Computed values

Calculations on Mn3Al2Si3O12 in Ia-3d with r2SCAN+U+rVV10 yield a volume of 10 Å³ per atom. Measurements on it find a volume of 9.79 Å³/atom (261 K, diffraction).
Calculations on SmPtSb in #216 with DFT (PBE) yield a volume of 25 Å³ per atom.